First-principles data

According to DFT-PBEsol, Ca3AlO (space group No. 221) (uniaxial strain ∥ [110]: -0.5%) (remark: doubtful: the k-mesh, or the interpolation on it, may be too coarse) has a volume of 21.8 Å³ per atom.
According to PET-OMAD-S (machine-learned potential), GaAl2P2As (space group P3m1) (+2% uniaxial strain along [11-20], other dimensions held) has an energy relative to the unstrained cell of 3.566 meV/atom and a uniaxial stress, positive in tension of 2.654 GPa.
According to DFT-r2SCAN, Al6PAs5 (space group No. 115) (under an applied pressure of 1 GPa) has a lowest optical phonon at the zone centre (negative if imaginary) of 69.32 cm⁻¹, a mean lattice thermal conductivity at 300 K of 59.23 W/(m K), a lattice thermal conductivity across the c axis at 300 K of 67.25 W/(m K), a lattice thermal conductivity along the c axis at 300 K of 43.20 W/(m K) and a mean lattice thermal conductivity at 300 K with a single isotope of each element of 59.23 W/(m K).
According to DFT-r2SCAN, AlB4N5 (space group I-4) (at 8 GPa) has a calculated band gap of 4.53 eV.
At the TM level, Ba2Cu3Al (space group No. 8) shows a calculated band gap of 0.00 eV.
At the r²SCAN+rVV10 level, Zr2GeSnO8 (space group No. 82) shows a formation energy of -2.84 eV per atom.
At the DFT (LDA) level, TiTaCu2 (space group No. 225) shows a density of states within about 0.2 eV of the Fermi level of 1.138 states/eV per atom, a mean Fermi velocity of 2.151 10⁵ m/s, a shear modulus (Hill average) of 30.94 GPa, a Young's modulus (Hill average) of 88.00 GPa, an elastic constant C11 of 201.1 GPa and an elastic constant C12 of 182.7 GPa.
At the HSEsol level, Pt5Se6Te4 (space group P3m1) (+2.25% uniaxial strain along [11-20]) shows a calculated band gap of 0.00 eV.
According to DFT-HSE06, VZn2Ga (space group C2/m) has a calculated band gap of 0.00 eV.
According to DFT-r2SCAN, Ba2Ag5AsSe5S (space group Cm) (remark: doubtful) has a mean electronic relative permittivity of 9.573 and a long-wavelength refractive index (mean over directions) of 3.094.
Experiment gives unstrained Cu2GeSe3 (Cc) a volume of 21.48 Å³/atom (293 K, diffraction). At the HSE12s level, orthorhombic Cu2GeSe3 (+0.5% biaxial strain parallel to (010)) shows a volume of 22.1 Å³ per atom.
According to r²SCAN+D3(BJ), Zn2Al2S2Se3 (space group No. 164) has a formation energy of -0.92 eV per atom.